Calculated properties

Crystal & Symmetry & System & Functional & Remark & Result & experimental value \\
\hline
ZrMoO$_{5}$ & Pm & +1% biaxial strain in the (010) plane & PBE0@PBE & - & calculated VBM–CBM gap 3.15 eV & - \\
ZrGe3O8 & P2/c & P2/c order with 25% unlike pairs & SCAN & doubtful: it includes the strain energy of another functional's geometry & formation enthalpy -2.22 eV/atom & - \\
ZrTi2CrC4 & C2/m & +1% biaxial strain in the (001) plane & PET-OMat-S (machine-learned potential) & - & volume 10.7 A^3/atom & - \\
BaPdO$_{2}$ & P4/mmm & - & DFT-PBEsol & - & volume 15.7 A^3/atom & - \\
Ca$_{3}$Hf$_{3}$Al$_{2}$C$_{2}$ & P$\bar{4}$m2 & - & PET-OMat-S (machine-learned potential) & - & lowest optical-branch frequency at the BZ center (negative for an imaginary mode) -79.30 cm^-1 & - \\
MoSeTe & - & two-dimensional (2D) nanosheet & MS2 & doubtful & DOS within ~0.2 eV of E$_{F}$ 0.148 states/eV per atom & - \\
ordered Sc$_{0.75}$Ga$_{0.25}$N & P6$_{3}$mc & on the lattice of In3GaN4 & DFT-PBE & - & average nearest-neighbour interatomic distance 2.080 Å; mean distance between the scandium site and the 4 closest atoms 2.157 Å & - \\
ScSb2FeO6 & R3m & - & DFT-PBEsol & - & magnetization M 0.50 μB/atom & - \\
PtNi$_{4}$ & C2/m & spins alternating (010) planes & DFT-PBEsol & - & magnetization M 0.00 μB/atom & - \\
Sr2HfPbO6 & Fm-3m & - & optB88-vdW & - & m$_{h}$* (harmonic average over directions) 1.295 m₀ & - \\
thiogallate-type CdAl$_{2}$S$_{4}$ & - & - & DFT-PBE & doubtful & m$_{h}$* (harmonic average over directions) 2.039 m₀ & - \\
beta-ZrSi & - & -2.25% biaxial strain in the (010) plane & MACE-MPA-0 (machine-learned potential) & - & volume 17.0 A^3/atom & unstrained ZrSi (Cmcm): volume 17.49 Å³/atom (diffraction) \\
perovskite MgGeO$_{3}$ & Pnma & +3% uniaxial strain along [001] & PBE+D3 & - & m$_{h}$* (harmonic average over directions) 1.276 m₀; strain energy E$_{s}$ 7.035 meV per atom; uniaxial stress (tension positive) 7.553 GPa & - \\
GaAlB2N4 & Pmm2 & - & DFT-r2SCAN & - & CBM effective mass 0.54 m₀ & - \\
CrTaTe4 & P2/m & - & rev-vdW-DF2 & - & volume 26.6 A^3/atom & - \\
Mg2SnGeO6 & R3 & - & DFT-PBE & - & CBM effective mass 0.30 m₀ & - \\
cubic BaTiO3 & Pm-3m & -3% biaxial strain in the (111) plane & DFT-HSE06 & - & calculated minimum direct band gap 3.026 eV & unstrained BaTiO3 (Pm-3m): band gap 3.41 eV (thermal gap from high-temperature equilibrium conductivity (above 600 C), conductivity minimum vs PO2) \\
ordered Ba$_{0.5}$Sr$_{0.5}$TiO$_{3}$ & P4/mmm & +1.2% uniaxial strain along [100] & DFT-r2SCAN & - & strain energy E$_{s}$ 1.650 meV per atom; uniaxial stress (tension positive) 3.546 GPa & - \\
AlB$_{3}$N$_{4}$ & Imm2 & at 1 GPa & GFN1-xTB (tight binding) & - & volume 10.7 A^3/atom & - \\
Mg$_{2}$AsTe$_{2}$ & P6$_{3}$/mmc & at 6 GPa & DFT-PBE & - & DOS within ~0.2 eV of E$_{F}$ 0.604 states/eV per atom & - \\
ordered W$_{0.75}$Mo$_{0.25}$O$_{3}$ & I4mm & -2.4% uniaxial strain along [110] & HSE06@PBE & - & calculated VBM–CBM gap 1.97 eV & - \\
VZr$_{2}$N$_{3}$ & I4/mmm & - & DFT-PBE & - & ρ$_{calc}$ 6.720 g/cc; average nearest-neighbour interatomic distance 2.176 Å; a-axis lattice constant 3.178 Å; c-axis lattice parameter 13.48 Å; mean distance between the vanadium site and the 6 closest atoms 2.239 Å & - \\
HfZr$_{2}$SiO$_{8}$ & Pmm2 & - & DFT-PBE & - & volume 11.0 A^3/atom & - \\
ordered CdS$_{0.5}$Se$_{0.5}$ & P$\bar{4}$m2 & - & DFT-PBEsol & - & Voigt–Reuss–Hill shear modulus 14.55 GPa; E$_{VRH}$ 40.48 GPa; single-crystal elastic constant C11 87.81 GPa; single-crystal elastic constant C12 41.23 GPa; single-crystal elastic constant C13 57.06 GPa & - \\